Formula  Case  Functional  Remark  Result  observed
hcp rhenium  (0001) in-plane biaxial strain of +2.4%, no out-of-plane cell relaxation  EAM (force field)  without LO-TO splitting  maximum zone-center phonon frequency (no LO-TO splitting) 240 cm^-1  -
cubic boron monophosphide  +1.5% strain applied along the [111] axis  DFT-r2SCAN  -  V/N 11.8 Å³ per atom  unstrained BP (F-43m): volume = 11.77 Å³/atom (diffraction)